We ran SevenNet-l3i5 (machine-learned potential) on Sm6TaO12 (R-3) and found that its lowest optical phonon at the zone centre (negative if imaginary) is 82.29 cm⁻¹.
We ran GGA-PBEsol on PtLaMg (No. 12) (under an applied pressure of 2 GPa) and found that its density of states within about 0.2 eV of the Fermi level is 0.723 states/eV per atom.
When VSn2 (Fddd) is calculated with LDA (remark: doubtful: it includes the strain energy of another functional's geometry), the formation energy is -0.1 eV per atom.
When ScAl3N4 (R3m) (-1.5% biaxial strain in the (11-20) plane) is calculated with AK13 (remark: doubtful), the hole mass (harmonic mean over directions) is 1.229 m_e.
When Ni4Cu3Co (No. 123) (cell parameters taken from CoPt3Ni4) is calculated with GGA-PBEsol, the density of states within about 0.2 eV of the Fermi level is 1.250 states/eV per atom, the spin polarisation near the Fermi level is -59.43 % and the largest spin moment on one atom is 1.942 μB.
We ran GFN1-xTB (tight binding) on ordered Si0.5Ge0.5 (No. 187) (-0.75% (10-10) biaxial strain) and found that its volume is 23 Å³ per atom.
When ZnMg5S4TeSe (No. 6) is calculated with PET-MAD-S 1.6 (machine-learned potential) (remark: without LO-TO splitting), the highest zone-center phonon is 378 cm⁻¹.
We ran r²SCAN on Mg2Sb2O7 (No. 2) (remark: doubtful) and found that its volume is 12 Å³ per atom.
When LaAsO4 (No. 141) (-2% (001) biaxial strain) is calculated with HSE06+BSE (remark: doubtful), the binding energy of the lowest direct exciton is 0.854 eV and the refractive index at 589 nm with excitons is 1.908.
When C8H8I4 (No. 14) is calculated with rVV10, the calculated band gap is 2.2 eV.
When AlN (No. 225) is calculated with rVV10, the hole mass (harmonic mean over directions) is 0.581 m_e.
When CoRh5 (No. 164) is calculated with PBEsol+DMFT, the largest lasting moment of a d shell in the paramagnet is 0.959 μB, the largest instantaneous moment of a d shell is 1.748 μB and the mass enhancement of the quasiparticles is 1.623.
When MnNaO2 (No. 13) (+1.5% strain along the [001] axis, no transverse cell relaxation) is calculated with PBEsol+DMFT, the largest lasting moment of a d shell in the paramagnet is 3.893 μB and the largest instantaneous moment of a d shell is 3.972 μB.
We ran PET-MAD-S 1.6 (machine-learned potential) on AlGaPd2Mg4 (No. 174) and found that its formation energy is -0.5 eV per atom.
When Ni2Co3Mn3 (No. 71) is calculated with HSE (remark: doubtful: the cell isn't fully relaxed), the volume is 13 Å³ per atom.
When C8H32B6CrO2 (No. 14) (under an applied pressure of 4.5 GPa) is calculated with r²SCAN+rVV10 (remark: not the ground state; doubtful: the run may have ended in a false, metastable or unconverged electronic or spin state), the density is 1.423 g/cm³ and the shortest distance from Cr to its first shell of neighbours is 1.725 Å.
When RhLiK2F6 (No. 225) is calculated with r²SCAN, the onset of strong absorption (10 per μm) is 5.737 eV, the reflectance at 589 nm is 5.756 %, the refractive index at 589 nm is 1.631, the extinction coefficient at 589 nm is 0.000, the refractive index at 193 nm is 1.733 and the extinction coefficient at 193 nm is 0.496.
We ran rSCAN on MnN2Se2 (No. 164) and found that its magnetic moment is 0.6 μB per atom.
When IrCo5 (No. 123) is calculated with MACE-MPA-0 (machine-learned potential), the formation energy is 0.1 eV per atom.
When TlHF2 (No. 194) is calculated with GGA-PBEsol (remark: doubtful: two programs disagree under PBEsol), the transverse speed of sound in a polycrystal is 0.797 km/s and the elastic Debye temperature is 100.7 K.
When CuAgCo4 (No. 38) is calculated with r²SCAN, the bulk modulus is 162 GPa.
We ran r²SCAN on MoCs2OBr5 (No. 107) and found that its magnetic moment is 0.1 μB per atom.
When InAs0.50Sb0.50 (alloy, zinc blende, F-43m) is measured, the band gap is 0.11 eV (film, 5 K, magneto-infrared transmission). We ran revTPSS on In2SbAs (P-4m2) (-0.5% uniaxial strain along [110]) and found that its calculated band gap is 0.0 eV.
Measurements on Ar (Fm-3m) find a band gap of 14.2 eV (exciton series limit in absorption and reflection). We ran rVV10 on fcc Ar (Fm-3m) and found that its calculated smallest direct gap is 8.320 eV.